Relaxed structures from a DFT study of K on Ce's site in CeO2 (Fm-3m)

They can include metastable forms and reference structures, such as a clean host or a free molecule. Learned potentials proposed many of the starting structures, and made any amorphous part.

A periodic cell (Ce19KO40, charge -3), relaxed in r2SCAN with forces of up to 0.14 eV/Å left:
60
Lattice="-2.7188 5.4377 8.1565 8.1565 5.4377 2.7188 -8.1565 5.4377 -2.7188" pbc="T T T"
O -6.673 6.906 -1.233
K 0.002 0.001 0
Ce -2.706 2.699 -0.012
Ce -5.45 5.438 -0.017
Ce 0.002 5.438 0.001
Ce -2.706 8.179 -0.01
O -4.086 4.069 1.331
O -1.366 4.1 1.328
O -4.086 6.807 1.329
O -1.365 6.778 1.327
O 1.328 4.099 1.367
O 4.023 4.087 1.38
O -6.799 6.787 1.415
O 1.328 6.778 1.369
O 4.021 6.79 1.382
O -4.133 9.528 1.356
O -1.484 9.409 1.482
O 1.482 9.407 1.486
Ce -0.01 2.699 2.707
Ce -2.72 5.44 2.686
Ce 2.686 5.436 2.721
Ce -5.436 8.157 2.719
Ce -0.012 8.18 2.707
Ce -2.7 10.876 2.707
O -1.38 4.087 4.021
O -4.074 6.785 4.022
O -1.378 6.79 4.022
O -9.389 9.407 3.957
O 1.329 4.069 4.089
O 1.33 6.807 4.088
O 4.023 6.786 4.074
O -6.741 9.528 4.082
O -4.047 9.507 4.07
O -1.338 9.526 4.137
O 1.357 9.527 4.136
O -4.047 12.246 4.071
O -1.337 12.228 4.136
O 6.672 6.908 4.201
Ce -2.707 8.135 5.449
Ce 2.72 8.157 5.439
Ce -5.403 10.875 5.436
Ce -0.018 5.437 5.452
Ce 0.005 10.878 5.472
Ce -2.705 13.614 5.452
O -4.2 6.907 6.673
O -1.233 6.907 6.675
O 4.083 9.528 6.744
O 1.416 6.786 6.802
O -6.739 9.525 6.777
O -4.044 9.537 6.79
O -1.351 9.537 6.828
O 1.37 9.507 6.828
O -6.739 12.227 6.776
O -4.045 12.215 6.791
O -1.351 12.214 6.831
O 1.37 12.247 6.829
Ce -0.012 8.137 8.168
Ce 2.732 10.879 8.175
Ce -0.012 13.616 8.169
O 3.957 9.408 9.39

A periodic cell (Ce19KO40, charge -1), relaxed in r2SCAN with forces of up to 0.28 eV/Å left:
60
Lattice="-2.7188 5.4377 8.1565 8.1565 5.4377 2.7188 -8.1565 5.4377 -2.7188" pbc="T T T"
O -4.056 6.848 -1.34
Ce -2.702 2.685 -0.017
Ce -5.411 5.36 -0.046
Ce 0.026 5.433 0.018
Ce -2.713 8.144 0.025
K -0.213 10.643 0.006
O 1.412 1.365 0.733
O -6.798 6.793 1.073
O -4.083 4.067 1.305
O -1.366 4.086 1.316
O -4.082 6.769 1.347
O 1.372 4.059 1.404
O 4.078 4.182 1.406
O 1.335 6.766 1.36
O -4.164 9.513 1.361
O -1.338 6.738 1.45
O -1.549 9.326 1.546
O 1.47 9.388 1.507
Ce -0.088 2.748 2.681
Ce -2.716 5.448 2.723
Ce 2.69 5.467 2.728
Ce -5.434 8.168 2.674
Ce -2.717 10.877 2.713
Ce -0.006 8.16 2.764
O -9.392 9.403 3.948
O -1.354 4.102 4.004
O -4.06 6.836 4.02
O 1.304 4.072 4.124
O 1.34 6.791 4.077
O 4.036 6.788 4.063
O -4.057 9.525 4.088
O 1.363 9.521 4.141
O -6.733 9.564 4.094
O -1.351 9.561 4.131
O -4.066 12.252 4.088
O -1.345 12.262 4.136
O 6.679 6.887 4.202
O -1.358 6.813 4.344
Ce 2.74 8.163 5.421
Ce -5.413 10.915 5.445
Ce -0.001 10.902 5.413
Ce 0.036 5.381 5.487
Ce -2.762 8.208 5.467
Ce -2.722 13.606 5.451
O -4.167 6.9 6.671
O 4.121 9.553 6.71
O 1.363 12.292 6.689
O 1.387 6.856 6.775
O -4.04 9.54 6.791
O -1.296 9.516 6.789
O -6.736 9.557 6.77
O 1.441 9.602 6.802
O -1.353 12.198 6.828
O -4.053 12.182 6.855
O -1.306 6.808 7.397
Ce 2.771 10.926 8.143
Ce 0.171 8.335 8.163
Ce -0.018 13.61 8.153
O 3.906 9.329 9.313
O 1.317 12.277 9.482

A periodic cell (Ce19KO40, charge +1), relaxed in r2SCAN with forces of up to 0.60 eV/Å left:
60
Lattice="-2.7188 5.4377 8.1565 8.1565 5.4377 2.7188 -8.1565 5.4377 -2.7188" pbc="T T T"
O -4.153 6.855 -1.349
Ce -2.672 2.699 -0.022
Ce -5.377 5.33 0.02
Ce 0.015 5.442 0.014
Ce -2.736 8.13 0.031
K -0.238 10.571 0.015
O 1.384 1.327 0.677
O -6.806 6.78 1.081
O -4.066 4.043 1.335
O -1.355 4.087 1.321
O -4.171 9.512 1.348
O 1.373 4.019 1.387
O 4.089 4.207 1.401
O -4.072 6.756 1.357
O 1.362 6.773 1.362
O -1.325 6.737 1.456
O 1.474 9.433 1.494
O -1.579 9.303 1.553
Ce -0.095 2.769 2.729
Ce -2.713 5.45 2.735
Ce 2.709 5.471 2.726
Ce -5.439 8.17 2.664
Ce -2.727 10.871 2.717
Ce 0.001 8.147 2.769
O -1.361 4.104 4.026
O -4.072 6.857 4.029
O -9.395 9.446 3.966
O 1.307 4.066 4.104
O 1.368 6.782 4.081
O 4.082 6.784 4.066
O -4.069 9.55 4.066
O 1.373 9.507 4.138
O -6.739 9.568 4.092
O -1.34 9.569 4.12
O -4.113 12.265 4.087
O -1.374 12.272 4.121
O 6.76 6.871 4.181
O -1.352 6.823 4.334
Ce 0.053 5.361 5.429
Ce 2.75 8.165 5.425
Ce -2.781 8.251 5.407
Ce -5.441 10.912 5.445
Ce -0.007 10.912 5.401
Ce -2.742 13.597 5.452
O -4.065 6.895 6.695
O 4.121 9.563 6.725
O 1.354 12.299 6.676
O 1.296 6.859 6.785
O -4.042 9.544 6.782
O -1.301 9.47 6.792
O -6.734 9.563 6.781
O 1.451 9.627 6.797
O -1.367 12.199 6.82
O -4.096 12.181 6.859
O -1.326 6.75 7.471
Ce 2.79 10.942 8.14
Ce -0.002 13.609 8.148
Ce 0.205 8.411 8.159
O 3.888 9.317 9.316
O 1.374 12.293 9.474

A periodic cell (Ce19KO40, charge -2, atomic moments summing to 0.9 μB), relaxed in r2SCAN with forces of up to 0.13 eV/Å left:
60
Lattice="-2.7188 5.4377 8.1565 8.1565 5.4377 2.7188 -8.1565 5.4377 -2.7188" pbc="T T T"
O -6.683 6.901 -1.241
Ce -2.716 2.711 -0.013
Ce -5.444 5.441 -0.004
Ce 0 5.438 0.002
Ce -2.715 8.168 -0.016
O -4.082 4.074 1.336
O -1.365 4.095 1.333
O -4.082 6.805 1.336
O -1.365 6.785 1.334
O 1.332 4.095 1.366
O 4.031 4.086 1.377
O -6.8 6.79 1.408
O 1.333 6.783 1.369
O 4.032 6.793 1.376
O -4.121 9.523 1.358
O -1.472 9.415 1.475
O 1.475 9.416 1.479
Ce -0.009 2.71 2.718
Ce -2.716 5.438 2.697
Ce 2.695 5.436 2.719
Ce -5.437 8.157 2.72
Ce -0.007 8.165 2.722
Ce -2.711 10.877 2.715
O -1.374 4.085 4.032
O -4.074 6.792 4.031
O -1.375 6.791 4.034
O -9.391 9.411 3.962
O 1.338 4.072 4.086
O 1.337 6.802 4.086
O 4.034 6.792 4.076
O -6.746 9.523 4.083
O -4.053 9.512 4.075
O -1.342 9.523 4.124
O 1.358 9.523 4.127
O -4.053 12.243 4.075
O -1.343 12.231 4.126
O 6.679 6.899 4.192
Ce -0.007 5.437 5.448
Ce -2.709 8.147 5.441
Ce 2.721 8.157 5.439
Ce -5.412 10.877 5.441
Ce -2.707 13.606 5.446
Ce -0.001 10.877 5.465
O -4.197 6.903 6.676
O -1.239 6.905 6.678
O 1.409 6.79 6.801
O -6.754 9.521 6.782
O -4.051 9.533 6.791
O -1.353 9.533 6.825
O 1.366 9.51 6.822
O 4.084 9.524 6.75
O -6.752 12.229 6.781
O -4.05 12.217 6.793
O -1.353 12.216 6.827
O 1.366 12.24 6.822
K -2.717 5.44 8.143
Ce -0.003 8.146 8.165
Ce 2.727 10.874 8.166
Ce -0.002 13.603 8.163
O 3.961 9.411 9.396

A periodic cell (Ce19KO40, atomic moments summing to 0.9 μB), relaxed in r2SCAN with forces of up to 0.37 eV/Å left:
60
Lattice="-2.7188 5.4377 8.1565 8.1565 5.4377 2.7188 -8.1565 5.4377 -2.7188" pbc="T T T"
O -4.13 6.85 -1.347
Ce -2.682 2.687 -0.022
Ce -5.384 5.321 0.014
Ce 0.015 5.43 0.016
Ce -2.728 8.123 0.031
K -0.251 10.583 0.013
O 1.371 1.338 0.677
O -6.808 6.777 1.074
O -4.073 4.045 1.326
O -1.363 4.083 1.318
O -4.172 9.506 1.348
O 1.374 4.015 1.389
O 4.09 4.201 1.401
O -4.078 6.754 1.355
O 1.351 6.757 1.361
O -1.332 6.727 1.457
O 1.474 9.408 1.512
O -1.574 9.297 1.561
Ce -0.111 2.76 2.725
Ce -2.713 5.445 2.728
Ce 2.705 5.469 2.721
Ce -5.438 8.168 2.669
Ce -2.722 10.881 2.709
Ce -0.001 8.148 2.759
O -1.36 4.107 4.016
O -4.07 6.849 4.014
O -9.389 9.421 3.955
O 1.307 4.064 4.107
O 1.362 6.777 4.074
O 4.061 6.781 4.062
O -4.07 9.545 4.066
O -6.738 9.565 4.086
O -1.349 9.574 4.121
O -4.11 12.26 4.091
O -1.369 12.27 4.137
O 6.721 6.881 4.2
O 1.364 9.503 4.152
O -1.357 6.82 4.352
Ce 0.05 5.354 5.435
Ce -2.796 8.245 5.407
Ce 2.742 8.159 5.425
Ce -5.439 10.906 5.449
Ce -0.01 10.908 5.409
Ce -2.735 13.601 5.46
O -4.112 6.898 6.673
O 4.126 9.559 6.717
O 1.353 12.301 6.673
O 1.314 6.864 6.779
O -4.045 9.544 6.78
O -1.299 9.461 6.788
O -6.737 9.554 6.774
O 1.452 9.621 6.807
O -1.367 12.184 6.827
O -4.089 12.172 6.863
O -1.344 6.772 7.492
Ce 2.792 10.948 8.14
Ce 0.209 8.391 8.167
Ce -0.014 13.607 8.152
O 3.888 9.306 9.303
O 1.353 12.288 9.476

A periodic cell (Ce19KO40, atomic moments summing to 0.9 μB), relaxed in r2SCAN with forces of up to 0.37 eV/Å left:
60
Lattice="-2.7188 5.4377 8.1565 8.1565 5.4377 2.7188 -8.1565 5.4377 -2.7188" pbc="T T T"
O -6.069 6.733 -1.441
O -4.709 6.808 -1.37
Ce -2.662 2.668 -0.033
Ce -0.058 5.48 -0.002
Ce -2.659 8.271 0.047
Ce -5.428 5.153 0.195
O -6.827 6.755 1.216
O 1.297 3.978 1.303
O -1.394 4.164 1.329
O -4.069 6.743 1.268
O -1.348 6.835 1.344
O -4.135 9.5 1.328
O -4.054 3.958 1.422
O 1.337 6.713 1.376
O -1.469 9.449 1.46
O 1.485 9.36 1.52
Ce 2.699 5.43 2.696
Ce -2.72 5.467 2.707
Ce -5.446 8.148 2.656
Ce -0.006 8.145 2.72
Ce -2.674 10.891 2.685
Ce -0.106 2.82 2.761
O -1.393 4.141 4.04
O 4.093 6.734 4.044
O -4.102 6.795 3.982
O -1.376 6.817 4.028
O -9.351 9.454 3.958
O -4.05 9.489 4.029
O 1.319 4.061 4.07
O 1.376 6.76 4.125
O -6.722 9.548 4.06
O -1.331 9.571 4.072
O -4.032 12.206 4.062
O -1.361 12.308 4.135
O 6.795 6.959 4.202
O 1.352 9.44 4.173
Ce -2.717 8.16 5.396
Ce -5.359 10.786 5.36
Ce -0.038 10.972 5.384
Ce -0.006 5.464 5.467
Ce 2.764 8.079 5.482
Ce -2.751 13.662 5.476
O -4.184 6.912 6.643
O -1.223 7.021 6.648
O 1.391 9.627 6.742
O -1.373 9.683 6.722
O 1.309 12.306 6.717
O -4.024 9.529 6.764
O 4.079 9.516 6.794
O -6.718 9.567 6.812
O -4.334 12.214 6.798
O -1.48 12.296 6.839
O 1.44 6.847 6.897
Ce -0.009 8.428 7.904
Ce -0.017 13.615 8.141
K -2.649 5.48 8.162
Ce 2.748 10.908 8.154
O 3.993 9.445 9.435
O 1.33 9.517 9.482
O 1.317 12.244 9.491

A periodic cell (Ce19KO40, charge -1), relaxed in r2SCAN with forces of up to 0.24 eV/Å left:
60
Lattice="-2.7188 5.4377 8.1565 8.1565 5.4377 2.7188 -8.1565 5.4377 -2.7188" pbc="T T T"
O -6.666 6.84 -1.2
Ce -2.754 8.042 -0.08
Ce -2.695 2.688 -0.003
Ce -5.442 5.387 0.004
K -0.008 10.806 0.086
O 1.335 4.014 1.285
O -1.346 4.098 1.343
O -4.058 6.79 1.328
O -1.279 6.828 1.276
O -3.986 9.543 1.304
O 4.035 3.987 1.351
O -4.065 4.078 1.377
O 1.43 6.648 1.372
O -6.774 6.742 1.435
O 4.086 6.723 1.396
O 1.476 9.301 1.504
O -1.612 9.216 2.439
Ce 0.022 2.671 2.713
Ce 2.77 5.334 2.704
Ce -2.67 5.423 2.7
Ce -5.379 8.149 2.717
Ce 0.234 7.932 2.757
Ce -2.85 11.085 2.763
O -1.332 9.476 3.867
O -1.334 4.046 4.042
O -1.308 6.726 4.046
O -4.033 6.793 4.023
O -9.379 9.383 3.999
O 1.415 3.997 4.06
O 1.418 6.692 4.13
O 4.019 6.829 4.089
O -6.726 9.486 4.08
O -4.052 9.545 4.079
O -4.1 12.307 4.112
O 6.668 6.867 4.213
O 1.372 9.463 4.164
O -1.351 12.21 4.172
Ce -5.419 10.823 5.445
Ce 0.003 5.38 5.478
Ce -2.735 8.052 5.461
Ce 2.72 8.189 5.49
Ce 0.074 10.916 5.492
Ce -2.676 13.617 5.504
O -1.339 9.513 6.63
O -4.162 6.844 6.688
O -1.272 6.851 6.709
O 1.385 6.765 6.817
O -6.744 9.472 6.794
O -4.044 9.465 6.803
O 1.383 9.512 6.837
O 4.122 9.55 6.823
O -4.045 12.143 6.772
O -6.742 12.163 6.787
O 1.41 12.224 6.827
O -1.315 12.193 6.857
Ce -0.03 8.078 8.135
Ce -2.7 10.822 8.12
Ce 2.758 10.844 8.205
Ce 0.037 13.563 8.173
O 3.963 9.345 9.536

A periodic cell (Ce19KO40, charge +1), relaxed in r2SCAN with forces of up to 0.59 eV/Å left:
60
Lattice="-2.7188 5.4377 8.1565 8.1565 5.4377 2.7188 -8.1565 5.4377 -2.7188" pbc="T T T"
O -6.673 6.835 -1.188
Ce -2.743 8.042 -0.072
Ce -2.713 2.702 0.015
Ce -5.454 5.383 0.02
K -0.021 10.799 0.111
O 1.331 4.002 1.266
O -1.352 4.127 1.349
O -4.059 6.784 1.336
O -1.293 6.868 1.325
O 4.03 3.974 1.378
O -4.098 4.079 1.391
O 1.436 6.622 1.368
O -6.786 6.736 1.446
O 4.088 6.716 1.404
O -3.939 9.522 1.361
O 1.508 9.29 1.517
O -1.267 9.559 2.151
Ce 0.019 2.671 2.719
Ce 2.775 5.317 2.708
Ce -2.686 5.415 2.714
Ce 0.251 7.876 2.741
Ce -5.38 8.136 2.722
Ce -2.901 11.11 2.755
O -1.336 9.476 3.566
O -4.041 6.783 4.031
O -9.38 9.383 4.012
O -1.329 4.034 4.054
O 1.431 3.988 4.054
O 1.417 6.664 4.132
O -1.319 6.754 4.062
O 3.993 6.833 4.093
O -6.72 9.49 4.083
O -4.01 9.537 4.112
O -4.131 12.315 4.128
O 6.644 6.912 4.225
O 1.297 9.445 4.172
O -1.376 12.161 4.179
Ce 0.005 5.37 5.489
Ce -2.758 8.021 5.495
Ce 2.688 8.197 5.5
Ce -5.422 10.819 5.461
Ce 0.075 10.921 5.518
Ce -2.678 13.614 5.514
O -1.361 9.502 6.586
O -4.164 6.832 6.7
O -1.289 6.83 6.724
O 1.368 6.761 6.823
O -4.048 9.448 6.82
O -6.739 9.46 6.807
O 4.117 9.54 6.833
O -4.043 12.129 6.791
O -6.748 12.154 6.79
O 1.411 12.225 6.838
O 1.37 9.514 6.858
O -1.316 12.193 6.865
Ce -0.033 8.065 8.147
Ce -2.702 10.814 8.118
Ce 2.75 10.826 8.213
Ce 0.049 13.557 8.173
O 3.964 9.339 9.525

A periodic cell (Ce19KO40, atomic moments summing to 0.9 μB), relaxed in r2SCAN with forces of up to 0.46 eV/Å left:
60
Lattice="-2.7188 5.4377 8.1565 8.1565 5.4377 2.7188 -8.1565 5.4377 -2.7188" pbc="T T T"
O -6.67 6.831 -1.172
Ce -2.753 8.034 -0.081
Ce -2.714 2.699 0.016
Ce -5.46 5.388 0.018
K -0.004 10.807 0.098
O 1.323 3.989 1.26
O -4.059 6.787 1.344
O -1.299 6.863 1.32
O 4.027 3.976 1.378
O -4.118 4.087 1.399
O -1.37 4.135 1.358
O 1.438 6.603 1.373
O 4.09 6.712 1.409
O -3.935 9.528 1.353
O -6.776 6.738 1.456
O 1.512 9.263 1.521
O -1.28 9.547 2.111
Ce 0.019 2.669 2.722
Ce 2.779 5.31 2.705
Ce -2.691 5.413 2.726
Ce 0.251 7.86 2.732
Ce -5.372 8.137 2.733
Ce -2.911 11.129 2.748
O -1.345 9.479 3.469
O 1.441 3.978 4.049
O -4.043 6.785 4.042
O -9.36 9.372 3.999
O -1.328 4.04 4.059
O 1.415 6.657 4.13
O -1.317 6.767 4.073
O 3.988 6.843 4.092
O -6.694 9.488 4.081
O -3.982 9.544 4.109
O -4.132 12.326 4.124
O 6.639 6.924 4.229
O 1.266 9.436 4.183
O -1.373 12.156 4.178
Ce 0.007 5.371 5.494
Ce -2.761 8.014 5.516
Ce 2.684 8.202 5.505
Ce -5.418 10.821 5.457
Ce 0.08 10.939 5.535
Ce -2.679 13.616 5.517
O -1.354 9.508 6.562
O -4.172 6.837 6.708
O -1.276 6.837 6.736
O 1.367 6.769 6.821
O -6.74 9.469 6.801
O -4.057 9.451 6.831
O 4.117 9.549 6.837
O -6.75 12.146 6.788
O -4.041 12.122 6.787
O 1.414 12.228 6.848
O 1.38 9.515 6.863
O -1.32 12.195 6.873
Ce -0.033 8.057 8.147
Ce -2.707 10.807 8.12
Ce 2.76 10.832 8.225
Ce 0.047 13.56 8.181
O 3.965 9.326 9.535

A periodic cell (Ce19KO40, charge -1), relaxed in r2SCAN with forces of up to 0.41 eV/Å left:
60
Lattice="-2.7188 5.4377 8.1565 8.1565 5.4377 2.7188 -8.1565 5.4377 -2.7188" pbc="T T T"
K -8.12 5.441 -2.645
O -6.815 6.776 -0.5
Ce -2.668 2.632 -0.052
Ce -5.258 5.196 -0.009
Ce -0.007 5.442 -0.002
Ce -2.713 8.175 -0.002
O -6.791 6.8 1
O 1.3 3.99 1.327
O -1.41 4.175 1.333
O -4.087 6.763 1.341
O -1.359 6.818 1.349
O -4.15 9.508 1.339
O -4.023 3.985 1.353
O 4.022 4.061 1.362
O 1.331 6.725 1.36
O -1.489 9.424 1.483
O 1.557 9.357 1.456
Ce -0.227 2.912 2.744
Ce 2.668 5.426 2.697
Ce -2.746 5.517 2.719
Ce -5.392 8.23 2.708
Ce 0.006 8.18 2.7
Ce -2.69 10.889 2.691
O 4.034 6.737 4.021
O -4.078 6.841 4.036
O -9.378 9.405 3.97
O 1.281 4.093 4.103
O -1.457 4.186 4.076
O -1.366 6.844 4.077
O 1.338 6.811 4.079
O -6.718 9.546 4.085
O -4.036 9.524 4.052
O 1.4 9.532 4.139
O -1.327 9.56 4.12
O -4.037 12.252 4.056
O -1.343 12.298 4.149
O 6.681 6.959 4.191
Ce 2.736 8.131 5.434
Ce -0.051 10.847 5.437
Ce -5.387 10.881 5.42
Ce -0.012 5.476 5.493
Ce -2.69 8.143 5.47
Ce -2.745 13.634 5.485
O 1.359 12.253 6.566
O -4.162 6.868 6.668
O -6.845 12.167 6.749
O 1.437 6.811 6.79
O -1.21 6.921 6.813
O -6.664 9.447 6.758
O -4.006 9.52 6.781
O 1.343 9.511 6.826
O -1.323 9.557 6.799
O 4.047 9.557 6.751
O -4.097 12.214 6.803
O -1.378 12.205 6.826
Ce 0.057 8.196 8.119
Ce 2.745 10.871 8.141
Ce -0.003 13.578 8.101
O 3.957 9.418 9.417
O 1.311 12.181 9.427

A periodic cell (Ce38KO78, charge -1), relaxed in r2SCAN:
117
Lattice="-8.1565 5.4377 8.1565 -8.1565 -8.1565 5.4377 8.1565 5.4377 8.1565" pbc="T T T"
K -0.016 -0.019 0.044
O -1.612 -1.608 2.391
Ce -2.902 0.235 2.744
O -1.366 -1.365 3.821
O -4.057 -4.057 4.06
O -4.097 -1.308 4.089
O 1.33 1.327 4.129
O -4.158 1.45 4.108
O -1.402 1.37 4.154
Ce -5.467 -5.466 5.434
Ce -2.771 -2.765 5.434
Ce 2.708 2.721 5.423
Ce -5.473 0.005 5.461
Ce 0.05 0.053 5.459
Ce -2.718 2.761 5.468
O -1.369 -1.355 6.592
O -6.673 3.951 6.675
O -6.818 -4.054 6.787
O -4.091 -4.088 6.779
O -6.795 -1.366 6.799
O -4.082 -1.384 6.8
O -6.817 1.316 6.816
O -4.074 1.352 6.793
O -1.342 1.367 6.834
O 1.36 1.358 6.812
O -4.03 4.092 6.812
O -1.348 4.08 6.801
O 1.336 4.062 6.793
O 4.01 4.052 6.771
O -6.688 -6.694 6.938
Ce -8.169 -5.455 8.135
Ce -8.162 -0.027 8.143
Ce -2.716 0.001 8.137
Ce -5.427 2.724 8.143
Ce 2.695 5.431 8.146
Ce -5.447 -2.744 8.151
Ce 0.003 2.72 8.177
O -1.356 -1.365 9.386
O 4.117 4.15 9.45
O -9.527 -4.069 9.516
O -6.803 -4.116 9.508
O -4.084 -4.093 9.501
O -6.785 -1.43 9.516
O -4.061 -1.376 9.515
O -9.515 -1.347 9.523
O -6.729 1.229 9.514
O -4.041 1.342 9.507
O -9.448 1.394 9.452
O -1.349 1.358 9.521
O 1.385 1.371 9.52
O -4.04 4.081 9.509
O -1.332 4.079 9.52
O 1.379 4.082 9.528
O -6.697 3.893 9.636
Ce -8.152 -2.732 10.874
Ce -2.698 -2.734 10.888
Ce -5.375 -0.071 10.867
Ce -10.855 0.007 10.87
Ce 0.008 -0.012 10.883
Ce -7.926 2.539 10.897
Ce -2.706 2.712 10.865
Ce 2.727 2.746 10.874
Ce -5.449 5.427 10.857
Ce -0.008 5.456 10.888
O -1.478 -1.245 12.075
O -9.498 -1.357 12.23
O -6.805 -1.391 12.231
O -4.104 -1.402 12.247
O -12.184 -1.345 12.239
O -9.47 1.343 12.24
O -4.039 1.341 12.225
O -1.332 1.402 12.242
O 1.376 1.42 12.231
O -4.073 4.061 12.233
O -1.36 4.1 12.23
O 1.36 4.113 12.234
O -4.1 6.787 12.231
O -1.383 6.808 12.229
O -6.709 1.28 12.256
O -6.791 4.037 12.305
O 1.326 6.821 12.252
Ce -10.87 -2.709 13.598
Ce -8.168 -0.03 13.607
Ce -2.701 0.007 13.571
Ce -5.404 2.724 13.612
Ce 0.002 2.717 13.589
Ce -2.714 5.427 13.576
Ce -0.008 8.177 13.627
O -12.205 -1.377 14.948
O -6.824 1.382 14.933
O -1.36 1.378 14.947
O -1.38 6.731 14.933
O -9.522 -1.354 14.959
O -6.851 -1.344 14.964
O -4.201 -1.285 14.951
O -9.553 1.359 14.952
O -4.088 1.395 14.961
O -6.792 4.102 14.97
O -4.079 4.087 14.957
O -1.366 4.059 14.951
O -4.082 6.793 14.952
O -1.504 9.372 14.954
O -1.538 -1.271 15.07
Ce -2.779 8.096 16.239
Ce -10.887 -0.009 16.321
Ce -5.508 0.069 16.321
Ce -8.171 2.73 16.286
Ce -2.722 2.721 16.314
Ce -5.448 5.425 16.335
O -6.831 1.393 17.621
O -6.807 4.079 17.64
O -9.516 1.372 17.676
O -4.091 1.4 17.677
O -4.072 4.115 17.676
O -4.061 6.82 17.664
Ce -5.456 2.734 19.055
O -6.686 4.196 20.292

A periodic cell (Ce38KO78, charge -1), relaxed in r2SCAN with forces of up to 0.13 eV/Å left:
117
Lattice="-8.1565 5.4377 8.1565 -8.1565 -8.1565 5.4377 8.1565 5.4377 8.1565" pbc="T T T"
K 0.023 0.017 0.079
O -1.47 -1.467 1.506
O 1.296 1.289 2.254
Ce -2.714 0.015 2.699
O 1.36 1.354 3.734
O -4.07 -4.074 4.067
O -4.064 -1.36 4.061
O -1.337 -1.338 4.125
O -4.078 1.364 4.076
O -1.358 1.4 4.155
Ce -5.381 -5.387 5.353
Ce -2.717 -2.713 5.425
Ce -0.054 -0.051 5.449
Ce -5.438 -0.004 5.427
Ce 2.775 2.772 5.439
Ce -2.755 2.716 5.464
O 1.362 1.364 6.584
O -6.849 -4.165 6.742
O -6.669 3.952 6.683
O -4.093 -4.095 6.779
O -6.795 -1.419 6.789
O -4.087 -1.379 6.788
O -1.377 -1.368 6.787
O -6.798 1.29 6.794
O -4.08 1.347 6.789
O -1.365 1.34 6.838
O -4.032 4.088 6.819
O -1.338 4.069 6.79
O 1.361 4.078 6.792
O 4.036 4.086 6.778
Ce -5.454 -2.738 8.142
Ce -5.448 2.69 8.14
Ce -0.001 2.724 8.135
Ce -8.392 -5.254 8.17
Ce -8.155 -0.006 8.153
Ce -2.726 -0.024 8.17
O 1.374 1.364 9.411
O -6.849 -4.076 9.519
O -4.102 -4.113 9.49
O -9.612 -4.007 9.543
O -9.526 -1.352 9.513
O -6.794 -1.397 9.507
O -4.082 -1.394 9.501
O -1.349 -1.372 9.475
O -9.496 1.331 9.501
O -6.799 1.295 9.502
O -4.062 1.316 9.515
O -1.34 1.34 9.532
O -3.945 4.009 9.513
O -1.303 4.065 9.501
O 1.36 4.077 9.509
O 4.046 4.103 9.492
O -6.596 3.92 9.636
Ce -10.857 0.014 10.848
Ce -8.143 2.727 10.849
Ce 2.725 2.743 10.837
Ce -8.153 -2.694 10.89
Ce -2.687 -2.715 10.896
Ce -5.432 -0.017 10.862
Ce 0.01 -0.026 10.897
Ce -2.644 2.656 10.871
Ce -5.244 5.202 10.896
Ce 0.008 5.448 10.869
O -1.471 -1.233 12.114
O -9.492 -1.353 12.23
O -4.123 -1.379 12.234
O -12.164 -1.345 12.213
O -6.814 -1.349 12.226
O -4.071 1.322 12.229
O -9.515 1.374 12.219
O -6.79 1.361 12.225
O 1.385 1.429 12.178
O -1.319 4.097 12.221
O 1.381 4.113 12.222
O -4.064 6.743 12.247
O -1.36 6.805 12.228
O 1.367 6.811 12.234
O -1.321 1.393 12.252
O -3.99 3.986 12.268
O -6.755 4.08 12.31
Ce -10.857 -2.723 13.575
Ce -5.453 -2.707 13.592
Ce -8.165 0.011 13.585
Ce -2.742 -0.014 13.574
Ce -5.45 2.687 13.614
Ce 0.011 2.735 13.568
Ce -2.678 5.457 13.617
Ce 0 8.184 13.613
O -1.463 9.423 14.844
O -12.311 -1.418 14.91
O -9.559 -1.363 14.95
O -6.844 -1.351 14.949
O -4.15 -1.356 14.945
O -9.541 1.348 14.927
O -6.82 1.358 14.93
O -1.426 1.483 14.948
O -1.372 4.114 14.948
O -4.119 1.378 14.968
O -6.82 4.081 14.991
O -4.105 4.109 14.954
O -4.076 6.825 14.954
O -1.345 6.779 14.959
O -1.517 -1.17 15.073
Ce -10.881 -0.022 16.303
Ce -5.458 0.006 16.319
Ce -8.165 2.71 16.323
Ce -2.79 2.775 16.314
Ce -5.443 5.445 16.299
Ce -2.684 8.19 16.312
O -9.537 1.358 17.618
O -6.828 1.377 17.631
O -4.125 1.366 17.691
O -6.805 4.078 17.7
O -4.097 4.105 17.656
O -4.07 6.813 17.668
Ce -5.461 2.711 19.062
O -6.656 4.215 20.399

A periodic cell (Ce19KO40, charge +1), relaxed in r2SCAN with forces of up to 0.58 eV/Å left:
60
Lattice="-2.7188 5.4377 8.1565 8.1565 5.4377 2.7188 -8.1565 5.4377 -2.7188" pbc="T T T"
O -4.15 6.74 -1.384
O -6.883 6.714 -0.621
Ce -2.666 2.624 -0.049
Ce -5.223 5.173 -0.022
Ce -0.015 5.445 0.003
Ce -2.725 8.174 0.018
K 0.034 10.858 0.055
O -6.8 6.782 0.795
O 1.299 3.971 1.345
O -1.421 4.184 1.331
O -4.016 3.979 1.354
O 4.025 4.062 1.379
O 1.322 6.722 1.358
O -4.14 6.767 1.36
O -1.381 6.821 1.359
O -4.139 9.516 1.355
O 1.552 9.342 1.466
O -1.493 9.429 1.49
Ce -0.25 2.954 2.733
Ce 2.681 5.421 2.709
Ce -2.76 5.529 2.728
Ce -0.006 8.176 2.711
Ce -2.681 10.893 2.701
Ce -5.381 8.257 2.751
O 4.05 6.747 4.024
O -9.366 9.4 3.965
O 1.288 4.066 4.102
O -1.466 4.204 4.08
O 1.354 6.818 4.076
O -4.079 6.86 4.054
O -1.36 6.851 4.083
O -4.035 9.543 4.074
O -6.716 9.556 4.093
O -1.325 9.56 4.123
O 1.405 9.574 4.133
O -4.019 12.271 4.072
O 6.7 6.946 4.201
O -1.294 12.308 4.152
Ce 2.746 8.139 5.442
Ce -5.385 10.89 5.422
Ce 0.005 5.478 5.481
Ce -2.686 8.144 5.479
Ce -0.062 10.833 5.466
Ce -2.734 13.632 5.486
O 1.356 12.258 6.555
O -4.158 6.852 6.676
O 1.448 6.821 6.798
O -1.198 6.907 6.799
O -6.657 9.435 6.752
O -4.002 9.51 6.798
O -1.325 9.548 6.812
O 1.341 9.513 6.828
O 4.043 9.57 6.758
O -4.105 12.209 6.819
O -1.387 12.197 6.826
Ce 0.056 8.191 8.117
Ce 2.738 10.874 8.142
Ce 0.003 13.567 8.091
O 3.953 9.404 9.411
O 1.313 12.189 9.424
